Task: estimate the PBE result for CTiW (space group Pna21, No. 33) (+1.5% biaxial strain in the (001) plane).
Answer: electronic density of states near the Fermi level (within about 0.4 eV) 0.457 states/eV per atom, strain energy per atom 8.144 meV atom⁻¹ and average in-plane normal stress (+ tensile, − compressive) 6.885 GPa

Task: estimate the PBE result for Co11Mo2NiTa2 (space group Amm2, No. 38) (-0.75% biaxial strain in the (001) plane).
Answer: electronic density of states near the Fermi level (within about 0.4 eV) 0.893 states/eV per atom, spin polarization around the Fermi energy -5.41 % and maximum local spin moment 0.277 μB

Task: estimate the r2SCAN result for Co3Ni4Pd8Pt (space group R3m, No. 160) (at 16 GPa).
Answer: electronic density of states near the Fermi level (within about 0.4 eV) 0.976 states/eV per atom, spin polarization around the Fermi energy -56.63 % and maximum local spin moment 2.131 μB

Q: What does PBEsol give for BaNbO3 (space group P63/mmc) (on the lattice of BaRuO3)?
A: The electronic density of states near the Fermi level (within about 0.4 eV) is 0.244 states/eV per atom.

Q: What does LDA give for CoNi3Si2 (space group P21/m, No. 11) (+3.6% biaxial strain in the (001) plane)?
A: The electronic density of states near the Fermi level (within about 0.4 eV) is 0.532 states/eV per atom, the strain energy per atom is 28.00 meV atom⁻¹ and the average in-plane normal stress (+ tensile, − compressive) is 11.27 GPa.

Q: What does PBE give for C8Hf7Zr (space group C2/m, No. 12) (at 10 GPa)?
A: The electronic density of states near the Fermi level (within about 0.4 eV) is 0.140 states/eV per atom.

Task: estimate the LDA result for Au2HgSn (space group P-6m2) (at 2 GPa).
Answer: electronic density of states near the Fermi level (within about 0.4 eV) 0.350 states/eV per atom

Q: What does PBEsol give for CuMnSb (space group I-4m2, No. 119) (-4.5% uniaxial strain along [100])?
A: The electronic density of states near the Fermi level (within about 0.4 eV) is 0.427 states/eV per atom, the maximum local spin moment is 3.810 μB, the strain energy per atom is 11.06 meV atom⁻¹ and the σ_uniaxial (tensile > 0) is -3.841 GPa.
In experiments on unstrained CuMnSb (F-43m), the ordered moment is 3.8 μB (single crystal, for Mn, single-crystal neutron diffraction at low temperature).

Task: estimate the PBEsol result for Mg14NaV (space group P-6m2, No. 187).
Answer: electronic density of states near the Fermi level (within about 0.4 eV) 0.524 states/eV per atom, spin polarization around the Fermi energy 11.78 % and maximum local spin moment 2.550 μB

Q: What does r2SCAN give for C6HfNb3Ta2 (space group Cm, No. 8) (+3% biaxial strain in the (100) plane)?
A: The electronic density of states near the Fermi level (within about 0.4 eV) is 0.312 states/eV per atom.

Q: What does LDA give for AlCu2Ti3 (space group Pmmn, No. 59)?
A: The electronic density of states near the Fermi level (within about 0.4 eV) is 0.645 states/eV per atom.

Task: estimate the r2SCAN result for Au5CuSn6 (space group P-3m1) (-1.6% biaxial strain in the (0001) plane).
Answer: electronic density of states near the Fermi level (within about 0.4 eV) 0.321 states/eV per atom and average in-plane normal stress (+ tensile, − compressive) -2.694 GPa